DFT results

According to r²SCAN, InGaAsSb (Pmm2) has an average volume per atom of 28.7 Å³ per atom. According to r²SCAN, LaSe₂ (Immm) (biaxially strained by +1.5% in the (010) plane) has an average volume per atom of 30.4 Å³ per atom. According to mBEEF, BaRuP (P4/nmm) has an average volume per atom of 27.3 Å³ per atom. According to vdW-DF3-opt1, CuGaSn (F4̄3m) has an average volume per atom of 19.0 Å³ per atom. At the HSE12s level, Ba₂IrH₅ (I4mm) shows an average volume per atom of 16.2 Å³ per atom. According to r2SCAN+SOC, β-RbSiH₃ has an average volume per atom of 18.3 Å³ per atom. At the r²SCAN level, BaSr₂CaTe₄ (Cmmm) shows an average volume per atom of 37.8 Å³ per atom. According to vdW-DF3-opt1, CdAg (P4/nmm) has an average volume per atom of 18.6 Å³ per atom. In the lab, CdAg (Pm-3m) shows a volume of 18.46 Å³/atom (diffraction).